DFT results

| Formula | Space group | System | Theory | Remark | Result | experiment |
|---|---|---|---|---|---|---|
| Pd3In | P63/mmc | - | r2SCAN | - | lattice parameter along the a axis 5.691 Å; c lattice constant 4.566 Å; mass per unit volume 11.26 g/cc; nearest-neighbor distance averaged over all atoms 2.810 Å | - |
| BaTaNbO6 | Cm, monoclinic | - | MACE-MPA-0 (machine-learned potential) | - | mean atomic volume 16.3 A^3/atom | - |
| Rh2CuGe | Fm-3m, cubic | - | PET-OMAD-S (machine-learned potential) | - | mean atomic volume 12.9 A^3/atom | - |
| Nb4VN5 | Amm2 | - | PBEsol | - | calculated energy band gap 0.00 eV | - |
| ordered Mg0.75Zn0.25S0.75Se0.25 | P3m1, trigonal | - | LDA+SOC | doubtful: it includes the strain energy of another functional's geometry | ΔE_f -1.26 eV per atom | - |
| BaPdAgCd | R3m, rhombohedral | - | MACE-MPA-0 (machine-learned potential) | - | lowest zone-centre optic mode frequency (negative when imaginary) 50.96 cm-1 | - |
| ZnCP2 | C2/m, monoclinic | - | rVV10 | - | bulk elastic modulus 46 GPa | - |
| ordered Ga0.2Al0.8N | I4/m, tetragonal | +1.5% axial strain along [001] at fixed cross-section | HSE06 | - | calculated smallest direct gap 5.082 eV | - |
| NaCl-type thallium monobromide | - | - | PBEsol+SOC | - | mean atomic volume 35.0 A^3/atom | TlBr (Pm-3m): volume 31.52 Å³/atom (diffraction) |
| WAs2 | C2/m | - | MS-B86bl | - | mean atomic volume 16.8 A^3/atom | - |
| Mg2TiO4 (dimagnesium titanate) | P-3m1, trigonal | applied [1-100]–[0001] shear of +4.5% | HSE06 | - | calculated smallest direct gap 6.044 eV | - |
| CaB2Se4 | Cccm, orthorhombic | - | r2SCAN | - | static dielectric constant 9.6 | - |
| NbReSe2Te2 | P3m1, trigonal | - | rVV10 | doubtful: two programs disagree under rVV10 | D(E) averaged from about 0.2 eV below to about 0.2 eV above E_F 0.867 states/eV per atom; maximum site-projected spin moment 0.195 μ_B | - |
| Sn3Pt2S8Se2 | P3m1, trigonal | ε_[11-20] = -0.5%, uniaxial | rVV10 | - | lowest zone-centre optic mode frequency (negative when imaginary) 15.18 cm-1 | - |
| Al2NP | R3m, rhombohedral | -4.5% biaxial (0001) strain at constant perpendicular cell length | HSEsol | - | total energy per atom referenced to zero strain 58.02 meV per atom; average of the two in-plane principal stresses (tension taken as positive) -16.08 GPa | - |
| BeSe (beryllium selenide) | P-3m1, trigonal | - | r2SCAN+D3(BJ) | - | lowest zone-centre optic mode frequency (negative when imaginary) 96.00 cm-1; average lattice thermal conductivity at 300 K 40.19 W m⁻¹ K⁻¹; in-plane (⊥ c) lattice thermal conductivity at 300 K 59.07 W m⁻¹ K⁻¹; lattice thermal conductivity κ_L along c at 300 K 2.431 W m⁻¹ K⁻¹; κ_l,avg (300 K, no isotope scattering) 46.88 W m⁻¹ K⁻¹ | - |